MACE-MPA-0 (machine-learned potential) gives Sn3SiO8 (Immm) (+2.25% biaxial strain in the (001) plane) a total energy per atom referenced to zero strain of 15.38 meV per atom and a half-trace of the in-plane stress tensor (compression negative) of 9.233 GPa. GGA-PBEsol gives FeCo (R-3m, no. 166) (in the IrCo lattice) a D(E) averaged from about 0.2 eV below to about 0.2 eV above E<sub>F</sub> of 1.196 states/eV per atom, a mean magnitude of the group velocity on the Fermi surface of 2.699 10⁵ m/s, a spin polarization near the Fermi level of -72.93 %, a largest local magnetic moment (spin contribution) of 2.675 μ_B, a Drude plasma energy ħω_p averaged over directions of 5.985 eV and a ħω_p,ab of 6.088 eV. Measurements on unstrained Fe0.5Co0.5 (alloy) find an ordered moment of 2.9 μB (for Fe, neutron diffraction). PBE+D3 predicts that β′-AgZn (Pm-3m) has a D(E) averaged from about 0.2 eV below to about 0.2 eV above E<sub>F</sub> of 0.246 states/eV per atom, a mean magnitude of the group velocity on the Fermi surface of 14.05 10⁵ m/s, a C11 of 82.07 GPa, a C12 of 87.44 GPa and a C44 of 50.29 GPa. In the lab, it shows a C11 of 101.9 GPa (ultrasonic pulse-echo data of Matsuo 1980) and a C44 of 54.8 GPa (ultrasonic pulse-echo data of Matsuo 1980). PBE+SOC gives a 2D slab of ordered Cd<sub>0.5</sub>Zn<sub>0.5</sub>F<sub>2</sub> (uniaxial Δa/a<sub>0</sub> = +1.2%, with a the shortest lattice vector) (remark: doubtful) a harmonic average of the effective mass of holes over crystal directions of 3.091 m_0. GGA-PBEsol predicts that rhombohedral barium titanate (uniaxial strain ε = -1.6% along [0001]) has an average lateral strain of 0.203 %. r²SCAN gives B2 rhodium aluminide (Pm-3m, no. 221) an atomic volume of 13 Å³ per atom. GGA-PBE predicts that titanium orthosilicate (Cmmm, no. 65) ((001) in-plane biaxial strain of +0.5%) (remark: without LO-TO splitting) has an ω<sub>max</sub>(Γ) of 818 cm-1. GGA-PBEsol gives LaBiAl<sub>2</sub>O<sub>6</sub> (P4/mmm, no. 123) a harmonic average of the effective mass of holes over crystal directions of 1.144 m_0. GGA-PBE gives HfZr<sub>2</sub>TiSe<sub>8</sub> (I-42m, no. 121) (remark: doubtful: the gap is so narrow that the bands may be inverted) an electron band mass of 1.65 m_0. GGA-PBE gives Sn<sub>2</sub>GeSiO<sub>8</sub> (Cmmm, no. 65) ((001) in-plane biaxial strain of +3%) a maximum distance from Sn to its first-shell neighbors of 2.190 Å and a strain along the (001) plane normal of -1.767 %. r²SCAN gives α-tin a Poisson's ratio (Hill) of 0.258, a calculated Vickers hardness (empirical relation) of 3.799 GPa, a speed of sound (longitudinal, polycrystalline) of 3.718 km/s, a transverse sound velocity v<sub>t</sub> of the polycrystalline aggregate of 2.125 km/s and a Debye temperature (elastic) of 214.1 K. Experimentally, it has a Debye temperature of 210 K (gray). Experimentally, Sn (I41/amd) has a Poisson's ratio of 0.34 (298 K), a Vickers hardness of 5 kgf/mm², a longitudinal speed of sound of 3.32 km/s (polycrystal, 295 K) and a transverse speed of sound of 1.7 km/s (approximate). GGA-PBE gives Co<sub>2</sub>Cu<sub>3</sub>Al<sub>5</sub> (P4/mmm, no. 123) (in the Pt<sub>2</sub>Cu<sub>3</sub>Al<sub>5</sub> lattice) a net magnetic moment μ of 0.1 μB per atom. GGA-PBEsol predicts that Ag<sub>6</sub>InSn (P4/mmm, no. 123) has a heat of formation of 0.0 eV atom⁻¹. PBEsol+D3(BJ) gives ordered In<sub>0.5</sub>Ga<sub>0.5</sub>Se (P3m1, no. 156) ((0001) in-plane biaxial strain of -0.75%) an electron band mass of 0.10 m_0. WC gives TaHfC (P3m1) a D(E) averaged from about 0.2 eV below to about 0.2 eV above E<sub>F</sub> of 0.936 states/eV per atom and a mean magnitude of the group velocity on the Fermi surface of 3.018 10⁵ m/s. revTPSS predicts that Fe<sub>9</sub>Pt<sub>2</sub>Pd (P4/mmm, no. 123) has a net magnetic moment μ of 2.1 μB per atom.